Simulation summary

With r2SCAN meta-GGA, we obtain for SrPd2Al5 (Immm) a ΔEf of -0.7 eV per atom.
With HSE06, on the structure from r2SCAN, of the electrons alone, at long wavelengths, we obtain for ScMoO₄ (Pbcn) a Δn of 0.358 and a refractive index of 2.517.
With strained cells' stresses (r2SCAN), we obtain for Na₂ZnPtO₄ (P2/m) a longitudinal modulus used as AMSET input of 202 GPa.
With r2SCAN+rVV10, we obtain for SrTh₂Te₅ (I4/mcm) a magnetization M of 0.0 μ_B/atom.
Calculations on a LaPtSi₂(131) slab (Cmcm) with r2SCAN meta-GGA yield a work function φ of 3.8 eV.
Calculations on NaZr₂AsTe₂ (P3̄m1) with r2SCAN meta-GGA yield a volume of 25 Å³/atom.
When Y2GeO5 (C2/c) is measured, the volume is 14.09 Å³/atom (300 K, diffraction). With r2SCAN meta-GGA, we obtain for yttrium oxyorthogermanate (C2/c) a volume of 14 Å³/atom.
Experiment gives CuWO4 (P-1) a formation enthalpy of -1105 kJ/mol (298 K). Calculations on triclinic copper(II) tungstate (P1̄) with r2SCAN meta-GGA yield a ΔEf of -1.8 eV per atom.